tetragonal BaScZn2(110) slab (space group P4/mmm), d_slab = 5.0 Å by DFT (PBEsol) → workfunction 2.89 eV
ScCr2Te4 (space group C2/m), (001) surface, 6.1 Å film by DFT (LDA) → DOS near E_F (about ±0.2 eV) 1.088 states/eV per atom, electron spin polarization in an energy window around E_F -5.08 %, maximum local spin moment 0.676 μ_B
cubic RhAsS(110) slab (space group P2_13), d_slab = 8.1 Å by SG4 (remark: doubtful: it includes the strain energy of another functional's geometry) → E_surf 1.70 J/m^2
monoclinic MgCd3Te4 (space group Cm) by PET-MAD-S 1.6 (machine-learned potential) → mean atomic volume 34.8 A^3/atom
HfSn4SSe9, P-for-Se substitution (site 2 of 9) in a sheet, 1 out of 18 by DFT (r2SCAN) (remark: doubtful) → total magnetization of the cell 0.333 μ_B, maximum local spin moment 0.136 μ_B
trigonal Ti2NbAl3 (space group P-3m1) by PBEsol+DMFT → highest long-lived on-site d-electron moment in the paramagnetic (PM) phase 0.121 μ_B, max. d-shell μ_inst 1.706 μ_B, m*/m_band 1.142
orthorhombic TaNb2WS8 (space group Pmm2) by SCAN+rVV10 → DOS near E_F (about ±0.4 eV) 0.500 states/eV per atom
cubic CaCuBi (space group F-43m) by DFT (PBEsol) → lowest ω_opt(Γ) (< 0 if imaginary) 128.0 cm-1
triclinic Rh8Al5Ga3 (space group P1) by PET-OMAD-S+D3(BJ) (machine-learned potential) → formation energy per atom -0.82 eV/atom
rhombohedral La2MnIr3 (space group R-3m) by HSEsol → DOS near E_F (about ±0.4 eV) 0.488 states/eV per atom, electron spin polarization in an energy window around E_F 4.72 %, maximum local spin moment 4.141 μ_B
Cd6S5Se (space group C222) by PET-OMAD-S (machine-learned potential) → Debye temperature (elastic) 204.4 K
triclinic Ga7PAs5Sb (space group P1), Pb-for-Ga substitution (site 3 of 7), 1 out of 14 by DFT (PBEsol) (remark: doubtful) → substitutional energy 1.56 eV
monoclinic Fe4Pt4Pd2MnNi5 (space group P2/m) by PET-OMat-S (machine-learned potential) → formation energy per atom -0.15 eV/atom
MgSiO3 post-perovskite (space group Cmcm) by hybrid DFT (HSE06) → mean atomic volume 8.1 A^3/atom; vs experimental value: MgSiO3 (Pbca): volume 10.42 Å³/atom (diffraction)
monoclinic Pd5Al2(001) slab (space group C2/c), d_slab = 7.1 Å by DFT (PBEsol) → DOS near E_F (about ±0.2 eV) 0.387 states/eV per atom
monoclinic CrTiTaC3 (space group Cm), Mn-for-Cr substitution (site 2 of 2), 1 out of 4 by DFT (LDA) (remark: doubtful: the cells may differ in a second way, such as a distortion that only some of them made, so their differences needn't come from the stated change) → DOS near E_F (about ±0.4 eV) 0.329 states/eV per atom, electron spin polarization in an energy window around E_F 4.45 %, total magnetization of the cell 3.085 μ_B, maximum local spin moment 2.008 μ_B
trigonal TiP2O6F2 (space group P-3), Ge-for-P substitution, 1 out of 6 by r²SCAN+D3(BJ) → lattice parameter a 5.294 Å, cell length c 5.883 Å, ⟨d_NN⟩ (dopant site, 4-fold coordination) 1.717 Å, ΔV/V (per-atom volumes) 1.111 %
monoclinic VNbO4 (space group C2/m) by PBEsol+DMFT → highest long-lived on-site d-electron moment in the paramagnetic (PM) phase 1.919 μ_B, max. d-shell μ_inst 2.136 μ_B
orthorhombic Sr2ZnPAs (space group Cmc2_1) by hybrid DFT (HSE06) → computed energy band gap 1.23 eV
Ti2VSi2Ge (space group Cmmm), neutral V-on-Ge antisite, 36-atom cell, from the pure elements by hybrid DFT (HSE06) (remark: doubtful: it includes the strain energy of another functional's geometry) → formation energy 0.65 eV
tetragonal MgPt2In(100) slab (space group I4/mmm), d_slab = 10.4 Å by hybrid DFT (HSE06) → DOS near E_F (about ±0.2 eV) 0.324 states/eV per atom
tetragonal HfTaGe (space group I4/mmm), Pb-for-Ge substitution, 1 out of 10 by DFT (PBEsol) → DOS near E_F (about ±0.4 eV) 0.472 states/eV per atom
tetragonal BaCaPb(101) slab (space group P4/nmm), d_slab = 8.9 Å by DFT (PBEsol) → electron affinity χ 3.57 eV
monoclinic Rb4Hg2O(010) slab (space group C2/m), d_slab = 10.7 Å by DFT (PBEsol) → DOS near E_F (about ±0.2 eV) 0.520 states/eV per atom
Mg2AuAg (space group Fm-3m), (110) surface, 6.9 Å film by DFT (PBEsol) → E_surf 0.97 J/m^2
Nb2PdSi2 (space group P4/mbm), (100) surface, 15.9 Å film by r²SCAN+SOC → DOS near E_F (about ±0.2 eV) 0.686 states/eV per atom
trigonal Hf3Sn2S7Se3 (space group P3m1), P-for-Se substitution (site 3 of 3), 1 out of 9 by rVV10 → substitutional energy 1.53 eV
monoclinic TeS2 (tellurium disulfide) (space group C2), atomically thin sheet, number of layers: 4 by HSE06+D3 → cleaving energy 0.19 J/m^2
Fr2ScTlBr6 (space group Fm-3m) by RS-DDH → computed maximum gap around the Fermi energy 5.093 eV, computed highest occupied to lowest unoccupied eigenvalue gap 5.093 eV
orthorhombic Cd3Se2Te (space group Fdd2), neutral Cd vacancy defect (site 3 of 3), calculated in a cell of 24 atoms by HISS (remark: doubtful: the moment doesn't fit the electron count, so bands are partly filled on this k-mesh) → computed maximum gap around the Fermi energy 1.120 eV, computed highest occupied to lowest unoccupied eigenvalue gap 0.000 eV, total magnetization of the cell 1.25 μ_B, maximum local spin moment 0.398 μ_B
rhombohedral MgHgZn2S4(11-20) slab (space group R3m), d_slab = 7.8 Å by hybrid DFT (HSE06) → E_surf 0.35 J/m^2
rhombohedral CaThI6 (space group R-3), neutral antisite Ca on the Th sublattice, calculated in a cell of 32 atoms by DFT (r2SCAN) → mean outward displacement of first-shell atoms from the defect site 0.050 Å, greatest distance moved by any host atom 0.101 Å